Simulation summary

Crystal & Symmetry & System & Theory & Remark & Highest phonon wavenumber at q = 0 (without LO–TO splitting) [cm⁻¹] & measured \\
\hline
Ba$_{4}$SbCl$_{5}$ & No. 71 & - & GGA-PBEsol & without LO-TO splitting & 178 & - \\
Ga$_{3}$AgBa & No. 107 & +2.4% biaxial strain in the (001) plane, other dimensions held & MACE-MPA-0 (machine-learned potential) & without LO-TO splitting & 132 & - \\
KAuGe2 & P4/mmm & - & optPBE-vdW & without LO-TO splitting & 405 & - \\
ZnMgCd$_{4}$Se$_{5}$Te & No. 8 & -3% biaxial strain in the (001) plane & r²SCAN & without LO-TO splitting & 314 & - \\
NaAgS & P4/nmm & - & PET-OMAD-S (machine-learned potential) & without LO-TO splitting & 243 & - \\
InAgSb & No. 129 & - & MACE-MPA-0 (machine-learned potential) & without LO-TO splitting & 119 & - \\
CdHg$_{4}$Se$_{2}$Te$_{3}$ & No. 44 & - & r²SCAN & without LO-TO splitting & 169 & - \\
In3SbSe2 & I4/mmm & +0.8% uniaxial strain along [110] & r²SCAN & without LO-TO splitting & 154 & - \\
AlZnNO & No. 26 & - & GGA-PBEsol & without LO-TO splitting & 765 & - \\
CdMgGe$_{2}$As$_{4}$ & No. 82 & -1% uniaxial strain along [100] & GGA-PBEsol & without LO-TO splitting & 293 & - \\
chalcopyrite magnesium silicon phosphide & - & - & GGA-PBEsol & without LO-TO splitting & 480 & - \\
TiIrRhPt & Pmmm & -1.5% uniaxial strain along [100] & r²SCAN & without LO-TO splitting & 225 & - \\
VSnTe$_{4}$ & No. 187 & - & r2SCAN+rVV10 & without LO-TO splitting & 287 & - \\
ZrTi5O3 & P31m & - & GGA-PBEsol & without LO-TO splitting & 515 & - \\
CuAcSeO$_{6}$ & No. 149 & on the lattice of AcCuTeO6 & r²SCAN & without LO-TO splitting & 671 & - \\
MgSiF6 & Fm-3m & - & DFT-LDA & without LO-TO splitting & 768 & - \\
InRh$_{2}$Zn & No. 225 & on the lattice of LiRh2In & GGA-PBEsol & without LO-TO splitting & 217 & - \\
CrB-type nickel monoboride & - & - & GGA-PBEsol & without LO-TO splitting & 789 & - \\
V5Ni & Cmmm & - & MEAM (force field) & without LO-TO splitting & 327 & - \\
KLi2Sb & Fm-3m & - & HSE & without LO-TO splitting & 248 & - \\
gamma-iron disilicide & - & - & PET-OMat-S (machine-learned potential) & without LO-TO splitting & 303 & - \\
CoRbSe$_{2}$ & No. 119 & - & GGA-PBEsol & without LO-TO splitting & 315 & - \\
Zn$_{4}$RhSc & No. 216 & +1.2% uniaxial strain along [001] & GGA-PBEsol & without LO-TO splitting & 345 & - \\
B4 zinc oxide & - & - & PET-OMat-S (machine-learned potential) & without LO-TO splitting & 512 & highest zone-centre phonon 551.7 cm⁻¹ (single crystal, 10 K, inelastic neutron scattering) \\